DFT results

At the r2SCAN+rVV10 level, VLi3S4 (I-42m) shows a magnetization M of 0.00 μ_B/atom.
At the DFT code (r2SCAN) level, a crystal of CuGaO2 grown at anion share 0.75, copper share 1 and a temperature of 1100 °C, with magnesium doping of 10^20.4 per cm³ shows a log10 of the p-type carrier density in 1/cm³ of 20.21 and a supersaturation in energy terms of -0.641 eV.
At the PBE level, Hg4AuTe5 (Imm2) (no spin) shows a cell volume per atom of 35.4 A^3/atom.
At the r2SCAN+rVV10 level, LaYNi4 (F-43m) shows a mass per unit volume of 8.28 g/cc, an E_hull (compound itself excluded from the hull) of 21 meV atom⁻¹, a cohesive energy of 5.00 eV/atom and a density of states at the Fermi energy of 0.42 per eV per atom.
At the r2SCAN level, HgNa3KO3 (P4/nmm) shows a formation enthalpy of -1.24 eV/atom.
At the HSE06 level, La2GeI2 (P-3m1) shows a computed band-gap energy of 0.65 eV.
According to r2SCAN+rVV10, the (0 0 1) surface plane of Pt5CaCsSb2 (P4/mmm) has a γ_surf of 0.41 J/m².
At the r2SCAN+rVV10 level, Ca3AsN (Pm-3m) shows a cell volume per atom of 21.1 A^3/atom. Experiment gives Ca3AsN (Pnma) a volume of 21.59 Å³/atom (diffraction).
According to VASP (PBE), 10 µm of 3C-SiC, doped to 2e15 cm⁻³ has a V_BR of 759 V, a drift velocity of electrons at breakdown of 1.58 10⁷ cm/s and a threshold energy for hole-initiated impact ionization of 2.65 eV.
According to an optimally tuned hybrid with spin-orbit coupling, MgPbI4 (C2/m) has a computed band-gap energy of 3.09 eV.
According to HSE06, with the vacuum from r2SCAN+rVV10, the (100) surface of RaWS4 (I-4) has an IP (HSE06, most stable facet) of 6.66 eV and an E_vac − E_C (HSE06) of 4.13 eV.
At the r2SCAN level, Si: silicon with 2 Si added, in charge state +2, structure 2aec1e shows an energy relative to the initial configuration of -0.85 eV.
At the PBE level, the (0001) surface of C14 CeOs2 (P63/mmc) shows a γ_surf of 1.94 J/m².
According to r2SCAN, GaAsO4 (P-421m) has a cell volume per atom of 9.5 A^3/atom. Measurements on GaAsO4 (P3121) find a volume of 13.63 Å³/atom (293 K, diffraction).
According to r2SCAN, PtGe2 (Pnnm) has a formation enthalpy of -0.32 eV/atom.
According to r2SCAN, the hydrogen interstitial in Ni3Gd5 (P-1) has a H–host binding energy for a single guest atom of 0.87 eV, an effective volume of one added hydrogen atom of -4.3 Å³ and a Δμ_tot of the cell upon incorporation of a single H atom of -0.87 μB.
According to r2SCAN+rVV10, Tb2Na3K3Cl12 (Ia-3d) (remark: 4f levels left out) has a computed band-gap energy of 5.76 eV.
At the r2SCAN+rVV10 level, the (01-12) surface plane of CdHgO2 (R-3m) shows an IP of 5.33 eV.
According to HSE06, Cu3CsS2 (P-3m1) has a computed direct gap E_g^dir of 2.86 eV.
According to our DFT code (r2SCAN), MoS2 with 30% WS2, doped with 10^20.7 cm⁻³ Nb, grown at 800 °C with anion share 1 and 10^−4 bar of hydrogen, annealed at 675 °C (remark: hydrogen from H2 or its compound with the anion, whichever gives it the lower chemical potential) has a log10 of the p-type carrier density in 1/cm³ of 20.70, an acceptor binding energy of 0.102 eV and a supersaturation in energy terms of 0.144 eV.
At the r2SCAN level, CaBaLi2H6 (I-42m) shows a magnetization M of 0.00 μ_B/atom.
At the r2SCAN level, the (0001) surface plane of CuBa (P63/mmc) shows a WF of 2.45 eV. Experiment gives CuBa (P63/mmc) a work function of 2.5 eV.
At the VASP (r2SCAN) with the Fermi model level, Si:As (35 nm, 4×10²⁰ cm⁻³) on Si:B (4×10¹⁸ cm⁻³) annealed for 0.001 s at 1220 °C shows a drive-in distance of 1.55 nm, a sheet resistance R_s of 196 Ω/sq, a profile abruptness at X_j of 0.436 nm/decade and an active dopant concentration at the surface of 17.5 10¹⁹ cm⁻³.
According to r2SCAN, Rh2CsSb2 (I4/mmm) has a mass per unit volume of 6.89 g/cc, an E_hull (compound itself excluded from the hull) of -72 meV atom⁻¹, a cohesive energy of 3.91 eV/atom and a density of states at the Fermi energy of 0.30 per eV per atom.
According to r2SCAN, Zr11Ni8 (Immm) has a formation enthalpy of -0.35 eV/atom.
At the r2SCAN level, ZrS (P4/nmm) shows a cell volume per atom of 18.0 A^3/atom. In the lab, ZrS (P4/nmm) shows a volume of 19.88 Å³/atom (diffraction).
According to r2SCAN, NbO-type WN has a formation enthalpy of -0.48 eV/atom. Experiment gives WN (δ, WC-type, P-6m2) a formation enthalpy of -24.5 kJ/mol, or -0.127 eV/atom (298 K).
According to r2SCAN, Si3O5Br2 (I-4) has a mass per unit volume of 2.06 g/cc, an E_hull (compound itself excluded from the hull) of 50 meV atom⁻¹ and a cohesive energy of 5.53 eV/atom.
At the r2SCAN level, YBi3As4O16 (P-4m2) shows a magnetization M of 0.00 μ_B/atom.
According to r2SCAN, Fe8Co15B6 (Fm-3m) has a mass per unit volume of 8.04 g/cc, an E_hull (compound itself excluded from the hull) of 145 meV atom⁻¹, a cohesive energy of 5.11 eV/atom and a density of states at the Fermi energy of 0.84 per eV per atom.
At the r2SCAN level, NbTa4C5 (I4/m) shows a cell volume per atom of 11.1 A^3/atom.
According to r2SCAN, averaged at 300 K, TlGaF6 (R-3) has an average effective mass of holes of 4.43 m0.